formula & space group & case & theory & remark & result & experimental value \\
\hline
W3MoSi8 & Cmmm & - & r²SCAN & - & longest W–neighbour distance in the first coordination sphere 2.615 Å & - \\
Ti5Nb2N7 & C2/m & - & PBE & - & minimum first-shell coordination distance d_min of N 2.101 Å; longest N–neighbour distance in the first coordination sphere 2.202 Å & - \\
Hf3Co3GeSi2 & P-6 & shear strain of +2.25% between the [11-20] and [0001] directions & PBEsol & - & average nearest-neighbor distance ⟨dNN⟩ 2.478 Å; minimum first-shell coordination distance d_min of Co 2.385 Å; longest Co–neighbour distance in the first coordination sphere 3.069 Å & - \\
SiSn & P6_3mc & P63mc configuration 1 prior to optimization & PET-MAD-S 1.6 (machine-learned potential) & - & formation energy from the elements 0.2 eV per atom & - \\
Al3Ga3N4As2 & Amm2 & - & optB88-vdW & doubtful: it includes the strain energy of another functional's geometry & formation energy from the elements -0.4 eV per atom & - \\
GaAl3N4 & C2/m & +2% biaxial strain in the (001) plane & GLLB-SC & - & calculated smallest valence-to-conduction band gap at the same k-point 4.018 eV & Al0.75Ga0.25N (alloy, wurtzite, P63mc): band gap = 5.25 eV (film, 300 K, deep-UV photoluminescence) \\
GaAlBN3 & Cm & - & rev-vdW-DF2 & doubtful & harmonic mean of the directional hole effective masses 0.886 m_e & - \\
TiBiFe2O6 & R3 & (0001) biaxial strain, ε = -2% & PBEsol & - & net spin moment 0.0 Bohr magnetons per atom & - \\
iridium monosilicide & P2_13 & - & PBEsol & - & cell length a 4.729 Å; density 13.84 g/cm3; average nearest-neighbor distance ⟨dNN⟩ 2.468 Å & IrSi (Pnma): density = 13.1 g/cm³ \\
YGa2AlN4 & P-42m & - & PET-OMat-S (machine-learned potential) & without LO-TO splitting & ω_max(Γ) 677 cm⁻¹ & - \\
VW3Ge2Si6 & Cm & - & PBEsol & - & density of states within about 0.4 eV of the Fermi energy 0.262 states/eV per atom & - \\
CdZnO2 & R3m & at 8 GPa & PBEsol & without LO-TO splitting & ω_max(Γ) 593 cm⁻¹ & - \\
Pd4GeSi3 & Pm & - & PBEsol & - & average volume per atom 15 Å^3/atom & - \\
HfZrTi2O8 & C222 & (001) biaxial strain, ε = +3% & PW91 & doubtful & conduction-band effective mass 0.85 m_e & - \\
AgYS2 & R-3m & - & PET-MAD-S 1.6 (machine-learned potential) & - & average volume per atom 22 Å^3/atom & - \\
MgZnSn2O6 & R3 & - & SevenNet-l3i5 (machine-learned potential) & - & bulk elastic modulus 141 GPa & - \\